In5AlP6 (space group No. 8), -3% [001] uniaxial strain by PBEsol → lattice constant a 18.12 Å, length of lattice vector b 4.112 Å, length of lattice vector c 7.973 Å, crystal density 4.510 g/cm3, average nearest-neighbor distance ⟨d_NN⟩ 2.467 Å, shortest P–neighbor distance in the first coordination shell 2.360 Å
CaFeH3 (space group No. 221) by PBEsol → wavenumber of the lowest-lying optical phonon at the Brillouin zone centre (negative if imaginary) 219.2 1/cm
Fe3CoB4 (space group Pm), +2% uniaxial strain along [001] by PBEsol → cell volume per atom 7.7 A^3/atom
Au2VCS (space group No. 187) by LDA → formation energy per atom 0.68 eV atom⁻¹
Al2AsSb (space group No. 160) by PBE → elastic stiffness coefficient c13 28.67 GPa, elastic stiffness coefficient c33 114.9 GPa, elastic stiffness coefficient c44 29.34 GPa
RuCo3Cu2 (space group No. 47) by MS2 → near-Fermi-level density of states (DOS, window half-width ≈ 0.2 eV) 0.815 states/eV per atom, spin polarization ratio near the Fermi energy -40.28 %, largest local magnetic moment (spin contribution) 1.877 μB
W6Cr7 (space group No. 166), under biaxial strain of +0.75% in the (0001) plane by PBE → E(ε) − E(0) 2.352 meV/atom, mean in-plane stress (negative in compression) 3.792 GPa
HfNbTi2Si4 (space group Pmmm) by optB88-vdW → near-Fermi-level density of states (DOS, window half-width ≈ 0.2 eV) 0.553 states/eV per atom
boron nitride (space group No. 187) by rev-vdW-DF2 → theoretical energy band gap 4.29 eV [experiment: optical gap = 6.04 eV (deep-UV cryogenic micro-photoluminescence of the exciton)]
alpha-aluminium hydride by PBE (remark: doubtful) → cell volume per atom 8.6 A^3/atom [experiment: AlH3 (Pnnm): volume = 9.52 Å³/atom (293 K, diffraction)]
TaTi3Si4 (space group Pmmm) by PBE → near-Fermi-level density of states (DOS, window half-width ≈ 0.2 eV) 0.596 states/eV per atom
YSc2InN4 (space group No. 119) by optB88-vdW → cell volume per atom 12.8 A^3/atom
hexagonal close-packed iridium, (11-20)-plane biaxial strain: +3%, cell clamped out of plane by WC → near-Fermi-level density of states (DOS, window half-width ≈ 0.2 eV) 1.342 states/eV per atom
gallium monophosphide (space group No. 166) by GFN1-xTB (tight binding) → cell volume per atom 23.6 A^3/atom [experiment: GaP (F-43m): volume = 20.24 Å³/atom (diffraction)]
MgGeO2 (space group No. 129) by rVV10 → cell volume per atom 13.9 A^3/atom
Hf4S4SeTe3 (space group No. 160) by PET-MAD-S 1.6 (machine-learned potential) → formation energy per atom -1.46 eV atom⁻¹
TiVO4 (space group No. 113) by PET-OMat-S (machine-learned potential) → cell volume per atom 10.5 A^3/atom
Cd2OTe (space group No. 156) by RPBE → near-Fermi-level density of states (DOS, window half-width ≈ 0.2 eV) 0.242 states/eV per atom, mean Fermi velocity ⟨v_F⟩ 3.235 10⁵ m/s
niobium monophosphide (space group No. 109), (110)-plane biaxial strain: +3%, cell clamped out of plane by PBE → average nearest-neighbor distance ⟨d_NN⟩ 2.560 Å, shortest P–neighbor distance in the first coordination shell 2.560 Å, longest P–X distance (X = first-shell neighbor) 2.626 Å
lithium metatantalate (space group No. 63), under biaxial strain of -1% in the (100) plane by PET-OMAD-S (machine-learned potential) → cell volume per atom 13.7 A^3/atom [experiment: unstrained LiTaO3 (R3c): volume = 10.56 Å³/atom (diffraction)]
TiAl3O6 (space group R3) by PBE → formation energy per atom -2.90 eV atom⁻¹
CsMn3P5O19 (space group No. 8) by PBE+U → lattice constant a 9.276 Å, length of lattice vector b 14.05 Å, length of lattice vector c 6.244 Å, cell angle beta (conventional cell) 105.6 deg
Ba2NbTiO6 (space group No. 123) by PET-OMat-S (machine-learned potential) → wavenumber of the lowest-lying optical phonon at the Brillouin zone centre (negative if imaginary) -62.99 1/cm
NiAg4 (space group C2/m) by EAM (force field) → cell volume per atom 16.1 A^3/atom
cubic perovskite lead hafnium oxide, relaxed from Pmmm by LDA → cell volume per atom 13.6 A^3/atom [experiment: PbHfO3 (Pbam): volume = 14.12 Å³/atom (diffraction)]
Fe3Co3Si2 (space group No. 160), under biaxial strain of +1% in the (0001) plane by BLYP → near-Fermi-level density of states (DOS, window half-width ≈ 0.2 eV) 0.485 states/eV per atom, spin polarization ratio near the Fermi energy -13.02 %, largest local magnetic moment (spin contribution) 2.737 μB
Ga3Al3As5P (space group No. 156) by PET-OMat-S (machine-learned potential) → bulk modulus 65 GPa
Ga2TeSe (space group P-6m2), +0.8% uniaxial strain along [1-100] by HSE06@PBE → theoretical direct band gap 0.678 eV [experiment: GaTe0.5Se0.5 (alloy, monoclinic, C2/m): band gap = 1.8 eV (nanostructure, photoluminescence)]
W2MoS6O3 (space group No. 65), under 2 GPa pressure by PBEsol → cell volume per atom 22.1 A^3/atom
W3Pt (space group No. 10) by PBE → mean distance d_avg of the 14 nearest atoms from the Pt site 2.957 Å
CoHfTa2O8 (space group P2) by PBE+U → lattice constant a 4.792 Å, length of lattice vector b 5.781 Å, length of lattice vector c 5.148 Å, cell angle beta (conventional cell) 90.80 deg
PtCu5 (space group No. 123), cell parameters taken from NiCu5 by PBE → near-Fermi-level density of states (DOS, window half-width ≈ 0.2 eV) 0.385 states/eV per atom